Calculated properties

FeNbF6 (Fm-3m), +1% biaxial strain in the (001) plane / r2SCAN meta-GGA (remark: doubtful: the run may have ended in a false, metastable or unconverged electronic or spin state; without LO-TO splitting) / ω_max(Γ): 572 cm^-1
ZnSiS3 (R-3) / vdW-DF-C09 (remark: without LO-TO splitting) / ω_max(Γ): 460 cm^-1
Ba2CoSi (R3m) / HSE06 hybrid DFT (remark: without LO-TO splitting) / ω_max(Γ): 273 cm^-1
Mg3Cu2In (P4/mmm), on the lattice of Mg3Au2In / MACE-MPA-0 (machine-learned potential) (remark: without LO-TO splitting) / ω_max(Γ): 235 cm^-1
ZrIn3 (I4/mmm) / DFT (PBEsol) (remark: without LO-TO splitting) / ω_max(Γ): 186 cm^-1
PdPtSn2S8 (P-1), +3.6% biaxial strain in the (100) plane / rVV10 (remark: without LO-TO splitting) / ω_max(Γ): 305 cm^-1
AgGaSiSe4 (I-4), on the lattice of AgInSiSe4 / r2SCAN meta-GGA (remark: without LO-TO splitting) / ω_max(Γ): 396 cm^-1
Ba2C2Te (C2/m) / DFT (PBEsol) (remark: without LO-TO splitting) / ω_max(Γ): 1847 cm^-1
2H-GaS, +1.2% shear strain between [1-100] and [0001] / rVV10 (remark: without LO-TO splitting) / ω_max(Γ): 343 cm^-1 [experimental value: unstrained GaS (β, P63/mmc): highest zone-centre phonon = 360.7 cm⁻¹ (293 K, A1g, Raman-active modes, Raman scattering)]
CrPt5 (P-62m) / HSE06 hybrid DFT (remark: not the ground state; without LO-TO splitting) / ω_max(Γ): 208 cm^-1
rutile MgF2 (P42/mnm), started as rutile / r2SCAN meta-GGA (remark: without LO-TO splitting) / ω_max(Γ): 526 cm^-1 [experimental value: highest zone-centre phonon = 515 cm⁻¹ (polarized Raman scattering at room temperature)]
RhPdZnAl (P4mm) / DFT (PBEsol) (remark: without LO-TO splitting) / ω_max(Γ): 332 cm^-1
Cs2CaS2O8 (R-3m) / r2SCAN meta-GGA (remark: without LO-TO splitting) / ω_max(Γ): 1202 cm^-1
SrCaPt3Zn (R3m), at 5 GPa / PET-OMAD-S (machine-learned potential) (remark: without LO-TO splitting) / ω_max(Γ): 250 cm^-1
Cd4LaY (F-43m), on the lattice of Mg4LaY / PET-OMAD-S (machine-learned potential) (remark: without LO-TO splitting) / ω_max(Γ): 147 cm^-1
Li3TaO4 (C2/m), -1% biaxial strain in the (001) plane / DFT (PBEsol) (remark: without LO-TO splitting) / ω_max(Γ): 743 cm^-1
K6OSI2 (Fm-3m) / MACE-MPA-0 (machine-learned potential) (remark: without LO-TO splitting) / ω_max(Γ): 229 cm^-1
Si6CSn2Ge3 (C2), +1.6% biaxial strain in the (001) plane / SevenNet-0 (machine-learned potential) (remark: without LO-TO splitting) / ω_max(Γ): 560 cm^-1
Li3Ga (Fm-3m), at 3 GPa / DFT (PBEsol) (remark: without LO-TO splitting) / ω_max(Γ): 424 cm^-1
RbKCaSnO4 (P2/m), +3% biaxial strain in the (001) plane, other dimensions held / r2SCAN meta-GGA (remark: without LO-TO splitting) / ω_max(Γ): 508 cm^-1
Ba2AuN (R-3m) / DFT (PBEsol) (remark: without LO-TO splitting) / ω_max(Γ): 336 cm^-1
RePd2PtO6 (Cmmm) / r2SCAN meta-GGA (remark: without LO-TO splitting) / ω_max(Γ): 622 cm^-1
In5As4Sb (I-4), +3.6% shear strain between [001] and [110] / r2SCAN meta-GGA (remark: without LO-TO splitting) / ω_max(Γ): 220 cm^-1
NiAu2In4 (R-3m), on the lattice of PdAu2In4 / PET-OMat-S (machine-learned potential) (remark: without LO-TO splitting) / ω_max(Γ): 187 cm^-1
ScAgGa (P-6m2), +1.5% uniaxial strain along [1-100] / DFT-LDA (remark: without LO-TO splitting) / ω_max(Γ): 220 cm^-1
PbGe (Imm2) / DFT-LDA (remark: without LO-TO splitting) / ω_max(Γ): 234 cm^-1
Na2Ag2TiS4 (C222) / r2SCAN meta-GGA (remark: without LO-TO splitting) / ω_max(Γ): 412 cm^-1
LaCoAl5 (P4/mmm), at 6 GPa / optB88-vdW (remark: without LO-TO splitting) / ω_max(Γ): 391 cm^-1
CsCN (Pmmn) / PET-MAD-S 1.6+D3(BJ) (machine-learned potential) (remark: without LO-TO splitting) / ω_max(Γ): 2092 cm^-1
GaAlPSb (Pmm2) / r2SCAN meta-GGA (remark: without LO-TO splitting) / ω_max(Γ): 397 cm^-1
In6As5N (P31m), -1% biaxial strain in the (10-10) plane / r2SCAN meta-GGA (remark: without LO-TO splitting) / ω_max(Γ): 493 cm^-1
Cd3HgTl4Cl4 (I-42m), +1.2% biaxial strain in the (001) plane / DFT (PBEsol) (remark: without LO-TO splitting) / ω_max(Γ): 112 cm^-1